DFT results

HSE run on Tl2SnAs2Se6 (P-3) finished: computed electronic band gap = 1.13 eV [measured: band gap = 1.08 eV (powder, diffuse reflectance)]
r²SCAN+rVV10 run on Cs2Na4O5Zn2 (No. 136) finished: rigidity modulus = 18 GPa, tensile modulus = 48 GPa
r²SCAN run on AsMnPd (No. 189) finished: volume per atom = 16.1 A^3/atom
r²SCAN run on MoN2Ti (No. 123) finished: ρ_calc = 7.23 g/cm3, energy above the convex hull of competing phases = 195 meV per atom, cohesive energy = 6.02 eV/atom, DOS at EF = 0.47 per eV per atom